Calculated properties

Al₂WZn (I-4m2) | DFT-PBEsol | volume 14.4 Å³ per atom
C₆H₂F₄O₂ (P2₁/c) | PET-MAD-S 1.6+D3(BJ) (machine-learned potential) | volume 10.5 Å³ per atom
Gd3In5O12 (Ia-3d) | DFT-PBEsol | volume 13.9 Å³ per atom
Co₅Pt₂ (C2/m) | EAM (force field) | volume 12.0 Å³ per atom
TaW₅ (C2/m) | HSE12s | volume 16.1 Å³ per atom
double perovskite strontium nickel tungstate (I4/m) | SevenNet-l3i5 (machine-learned potential) | volume 12.8 Å³ per atom [observed: volume = 12.22 Å³/atom (diffraction)]
arsenic monosulfide (P6₃mc) | DFT (LDA) (remark: doubtful) | volume 22.6 Å³ per atom [observed: AsS (P21/c): volume = 25.06 Å³/atom (293 K, diffraction)]
Al₄Ga₂LuP₇ (Imm2) | DFT-PBEsol | volume 21.4 Å³ per atom
rock-salt cobalt(II) oxide | PET-OMat-S (machine-learned potential) (remark: not the ground state) | volume 9.9 Å³ per atom [observed: volume = 9.71 Å³/atom (diffraction)]
Nb4W2Si3Ge (Immm) | DFT-PBEsol | volume 15.3 Å³ per atom
CdI₆Mg₂ (C2/m), pressure: 8 GPa | DFT (LDA) | volume 27.1 Å³ per atom
Fe₄Mn₄Pt (I4/mmm) | SevenNet-l3i5 (machine-learned potential) | volume 11.1 Å³ per atom